Task: estimate the r²SCAN result for B2 TmMg (Pm-3m) (remark: 4f moments left out).
Answer: net magnetic moment μ 0.0 μ_B/atom

Task: estimate the r²SCAN result for Sr₃YCoO₆ (R3̄c).
Answer: net magnetic moment μ 0.0 μ_B/atom

Task: estimate the r²SCAN result for LiLu2CCl2 (P-3m1).
Answer: net magnetic moment μ 0.0 μ_B/atom

Task: estimate the PBEsol result for AcIr4B4 (P42/n).
Answer: net magnetic moment μ 0.0 μ_B/atom

Task: estimate the r²SCAN result for RbGaTe₂ (I4/mcm).
Answer: net magnetic moment μ 0.0 μ_B/atom

Q: What does r2SCAN+rVV10 give for YCuOSe (P4/nmm)?
A: The net magnetic moment μ is 0.0 μ_B/atom.

In experiments on Fe0.5Ni0.5 (alloy, Fm-3m), the saturation moment per atom is 1.69 μB (experimental value quoted from Swartzendruber et al.).
Q: What does PBE give for L10 FeNi?
A: The net magnetic moment μ is 1.6 μ_B/atom.

Q: What does r²SCAN give for LuAcAg₂ (Fm3̄m)?
A: The net magnetic moment μ is 0.0 μ_B/atom.